compound & symmetry & case & theory & V/N [A^3/atom] & observed \\
\hline
Mg2ZnCdPt2O8 & Imm2 & -1% uniaxial strain along [010] & r²SCAN & 11.6 & - \\
Ge3Si & Pmma & +3% biaxial strain in the (010) plane & rVV10 & 24.4 & - \\
anatase-type zirconium oxide & - & - & PET-OMat-S (machine-learned potential) & 14.6 & ZrO2 (P21/c): volume 11.88 Å³/atom (diffraction) \\
cubic zinc(II) sulfide & - & +3% uniaxial strain along [110] & Stillinger-Weber (force field) & 19.9 & unstrained ZnS (F-43m): volume 20.51 Å³/atom (diffraction) \\
Pt6SnPb5 & R32 & -2.25% biaxial strain in the (0001) plane & rev-vdW-DF2 & 22.2 & - \\
Ca$_2$BiSbO$_6$ & R3 & - & SevenNet-0 (machine-learned potential) & 14.6 & - \\
RbO$_2$Cl & Cmcm & - & PBEsol & 20.0 & - \\
AgGeSiAsP$_2$ & P1 & - & PBEsol & 20.7 & - \\
HfTi$_3$CN & Amm2 & - & HSE06 & 13.3 & - \\
TiPt$_4$Al$_3$ & I4/mmm & - & PBEsol & 14.7 & - \\
In$_5$NAs$_4$ & Imm2 & - & HSE06 & 25.3 & - \\
Cu3Sc2InO6 & C2/m & - & r²SCAN & 13.2 & - \\